{"formula": "lead chloride (PbCl2)", "case": "sheet, +3% equibiaxial in-plane strain", "xc": "DFT (PBEsol)", "remark": "without LO-TO splitting", "highest phonon wavenumber at q = 0 (without LO–TO splitting) [cm⁻¹]": 171}
{"formula": "Al2NP", "sg": "P3m1", "xc": "DFT (PBEsol)", "remark": "without LO-TO splitting", "highest phonon wavenumber at q = 0 (without LO–TO splitting) [cm⁻¹]": 644}
{"formula": "tin zirconium titanium oxide (Sn3Zr2TiO9)", "sg": "Amm2", "xc": "SevenNet-0 (machine-learned potential)", "remark": "without LO-TO splitting", "highest phonon wavenumber at q = 0 (without LO–TO splitting) [cm⁻¹]": 719}
{"formula": "wurtzite GaP", "sg": "P63mc", "case": "+1.5% biaxial strain in the (11-20) plane", "lab value": "unstrained GaP (zinc blende, F-43m): highest zone-centre phonon = 367 cm⁻¹ (Raman spectroscopy)", "xc": "DFT (PBEsol)", "remark": "without LO-TO splitting", "highest phonon wavenumber at q = 0 (without LO–TO splitting) [cm⁻¹]": 352}
{"formula": "ordered Nb0.5Ta0.5", "sg": "Pm-3m", "xc": "rSCAN", "remark": "without LO-TO splitting", "highest phonon wavenumber at q = 0 (without LO–TO splitting) [cm⁻¹]": 190}
{"formula": "SrGeS3", "sg": "R3m", "xc": "PET-MAD-S 1.6 (machine-learned potential)", "remark": "without LO-TO splitting", "highest phonon wavenumber at q = 0 (without LO–TO splitting) [cm⁻¹]": 304}
{"formula": "ordered AlSe0.5S0.5", "sg": "P-6m2", "xc": "DFT-LDA", "remark": "without LO-TO splitting", "highest phonon wavenumber at q = 0 (without LO–TO splitting) [cm⁻¹]": 493}
{"formula": "GaBO3", "sg": "R-3c", "case": "lattice fixed to that of InBO3", "xc": "DFT (PBE)", "remark": "without LO-TO splitting", "highest phonon wavenumber at q = 0 (without LO–TO splitting) [cm⁻¹]": 1068}